- Mg₄GeSi [R3̄m]: HSE06 theoretical minimum direct energy gap 1.33 eV, ρ 2.56 g cm⁻³, ΔE vs. competing phases 0 meV per atom
- Hg2BeTe3 [Cc]: HSE06 theoretical minimum direct energy gap 1.13 eV, theoretical fundamental gap including spin–orbit effects 0.85 eV, ρ 7.27 g cm⁻³, ΔE vs. competing phases 27 meV per atom
- cadmium oxalate (CdC₂O₄) [P2₁/c]: HSE06 theoretical minimum direct energy gap 5.17 eV
- tantalum oxyphosphate (TaO(PO₄)) [Pnma]: HSE06 theoretical minimum direct energy gap 4.60 eV, theoretical fundamental gap including spin–orbit effects 4.55 eV
- Al₂C [P6₃/mmc]: HSE06 theoretical minimum direct energy gap 1.16 eV
- InSe [I4/mmm]: r2SCANh theoretical minimum direct energy gap 1.56 eV, ρ 6.47 g cm⁻³, ΔE vs. competing phases 87 meV per atom; vs lab value: InSe (phase not stated): density 5.55 g/cm³; InSe (rhombohedral, R3m): smallest direct gap 1.35 eV
- Ga₂AlN₃ [Imm2]: HSE06 theoretical minimum direct energy gap 3.75 eV; vs lab value: Ga2AlN3 (alloy, P63mc): band gap 4.09 eV (film, photoluminescence peak)
- LuCd₄O(BO₃)₃ [Cm]: HSE06 theoretical minimum direct energy gap 3.86 eV
- BaHgO₂ [R3̄m]: HSE06 theoretical minimum direct energy gap 4.03 eV, ρ 6.42 g cm⁻³, ΔE vs. competing phases -226 meV per atom
- Ag₂MgSnTe₄ [I4̄]: HSE06+D3 theoretical minimum direct energy gap 1.24 eV, ρ 5.67 g cm⁻³, ΔE vs. competing phases 76 meV per atom
- CaSmGa₃O₇ [Cmm2]: HSE06 (remark: 4f levels left out) theoretical minimum direct energy gap 4.95 eV
- Zn₂GaO₂N [Cmc2₁]: HSE06 theoretical minimum direct energy gap 2.61 eV, ρ 5.79 g cm⁻³, ΔE vs. competing phases 19 meV per atom
- CuIn3P2Te2 [P-4m2]: HSE06 theoretical minimum direct energy gap 0.75 eV
- Cu₃SnP₇ [P2₁/m]: HSE06 theoretical minimum direct energy gap 1.25 eV
- NaCuZrS₃ [Cmcm]: HSE06 theoretical minimum direct energy gap 1.43 eV; vs lab value: band gap 1.4 eV (powder, diffuse reflectance)
- SrSn₃Se₄ [Pm]: HSE06 theoretical minimum direct energy gap 0.96 eV, theoretical fundamental gap including spin–orbit effects 0.84 eV
- GeSi7 [I-43m]: HSE06 theoretical minimum direct energy gap 1.24 eV
- Cd₂MnTe₃ [P3m1]: HSE06 theoretical minimum direct energy gap 1.94 eV
- Mg₄Ta₂O₉ [P2₁/c]: HSE06 theoretical minimum direct energy gap 5.72 eV, theoretical fundamental gap including spin–orbit effects 5.69 eV, ρ 6.35 g cm⁻³, ΔE vs. competing phases 75 meV per atom
- Zn₂SbI [I4̄2d]: HSE06 theoretical minimum direct energy gap 2.06 eV
- β-vanadium pentoxide [P2₁/m]: HSE06 theoretical minimum direct energy gap 3.21 eV; vs lab value: V2O5 (Pmmn): smallest direct gap 2.3 eV (powder, diffuse reflectance)
- MgInBr3 [Pnma]: HSE06+D3 theoretical minimum direct energy gap 2.81 eV, ρ 4.61 g cm⁻³, ΔE vs. competing phases 0 meV per atom
- Ag2HgSnSeS3 [Cm]: HSE06 theoretical minimum direct energy gap 0.81 eV
- V2Se3 [C2/m]: HSE06 theoretical minimum direct energy gap 0.35 eV